Compound & Space group & Case & experiment & Functional & Remark & Result \\
\hline
cadmium chloride (CdCl$_{2}$) & #166 & +1.5% shear deformation between [1$\bar{1}$00] and [0001] & - & r2SCAN+D3(BJ) & - & E$_{strain}$ 0.135 meV atom⁻¹; shear stress 0.111 GPa \\
In$_{2}$Mn$_{4}$O$_{9}$ & #12 & - & - & PBE+U & - & cell length a 17.44 angstrom; length of lattice vector b 3.629 angstrom; unit cell dimension c 13.03 angstrom; conventional unit-cell parameter β 113.8 ° \\
Pb2SnTiO6 & Pmm2 & - & - & DFT (PBEsol) & - & theoretical band gap 1.8 eV \\
Sn$_{2}$GeSi & #156 & +0.75% (0001) biaxial strain & - & GFN1-xTB (tight binding) & - & atomic volume 28 Å³/atom \\
WO3 & Pm-3m & -0.8% uniaxial strain along [001] & - & DFT (PBEsol) & without LO-TO splitting & highest optical phonon frequency at Γ 609 cm^-1 \\
rhombohedral neodymium oxyfluoride & - & -3% (0001) biaxial strain & - & DFT (PBEsol) & - & largest local spin magnetic moment μ$_{spin}$ 2.827 μ_B; E$_{strain}$ 19.37 meV atom⁻¹; mean in-plane stress (negative in compression) -7.138 GPa \\
Al$_{3}$Ga$_{3}$WO$_{12}$ & #146 & - & - & revTPSS & doubtful & electron band mass 5.13 mₑ \\
Ba$_{5}$Cl$_{2}$Br$_{8}$ & #85 & - & - & DFT (PBEsol) & - & static dielectric constant 9 \\
Mg$_{2}$CdHgTe$_{4}$ & #8 & - & - & DFT (PBEsol) & - & atomic volume 34 Å³/atom \\
boron phosphide (BP) & #187 & +1% (0001) biaxial strain & unstrained BP (zinc blende, F-43m): band gap = 2.0 eV & HSE06@PBE & doubtful: the k-points may have missed a band edge, or a crossing of bands & theoretical band gap 1.1 eV \\
Mn$_{3}$Fe$_{3}$Sn$_{2}$ & #187 & -1.5% (0001) biaxial strain & - & DFT (PBE) & - & near-Fermi-level density of states (DOS, window half-width ≈ 0.2 eV) 0.905 states/eV per atom; spin polarization around the Fermi energy 11.12 %; largest local spin magnetic moment μ$_{spin}$ 2.017 μ_B; E$_{strain}$ 5.333 meV atom⁻¹; mean in-plane stress (negative in compression) -4.304 GPa \\
NiCoO$_{2}$ & #166 & - & - & DFT (PBEsol) & - & formation enthalpy -0.9 eV/atom \\
Ti3V3Al2C4 & P3m1 & - & - & DFT (PBE) & - & atomic volume 12 Å³/atom \\
Li$_{2}$TaNbO$_{6}$ & #83 & at 20 GPa & - & DFT (PBE) & - & relative volume change -10.07 % \\
CuInSn & I4mm & - & - & rev-vdW-DF2 & - & cell length a 3.200 angstrom; unit cell dimension c 12.32 angstrom; ρ 7.816 g cm⁻³; average nearest-neighbour interatomic distance 2.863 angstrom \\
rhenium sulfide selenide (ReSeS) & - & 2D form, fixed TaSeS cell & - & DFT (PBE) & - & near-Fermi-level density of states (DOS, window half-width ≈ 0.2 eV) 0.692 states/eV per atom \\
γ-silicon nitride & #227 & (001) in-plane biaxial strain of +1%, no out-of-plane cell relaxation & unstrained Si3N4 (phase not stated): static permittivity = 7.5 (300 K) & DFT (PBE) & - & static dielectric constant 13 \\
Li2S & Fm-3m & at 4 GPa & - & GW (G0W0@PBE) & - & theoretical band gap 4.9 eV \\
ε-silver vanadium oxide & - & under uniaxial strain of +3% in the [001] direction & Ag2V4O11 (C2/m): a = 15.48, b = 3.582, c = 9.537 Å (on the paper's own axes) & DFT (PBE) & - & cell length a 15.63 angstrom; length of lattice vector b 3.529 angstrom; unit cell dimension c 9.860 angstrom; ρ 4.596 g cm⁻³; average nearest-neighbour interatomic distance 1.797 angstrom; distance from silver to the closest atom in its first coordination shell 2.353 angstrom \\
WGeSi & #8 & under uniaxial strain of +3% in the [010] direction & - & SevenNet-0 (machine-learned potential) & - & atomic volume 15 Å³/atom \\
ZnCl2 & Pna21 & - & - & r2SCAN+D3(BJ) & - & theoretical direct gap E$_{g}$,dir 4.588 eV \\
VNbO$_{4}$ & #119 & magnetic ordering: ferromagnetic & - & DFT (r2SCAN) & - & magnetic moment 0.3 μB per atom \\
Hf$_{2}$ZrTiO$_{8}$ & #121 & under uniaxial strain of +1% in the [110] direction & - & DFT (PBEsol) & doubtful & electron band mass 2.58 mₑ \\
TiSi2C3 & I-4m2 & - & - & DFT (r2SCAN) & - & bulk modulus B$_{0}$ 203 GPa \\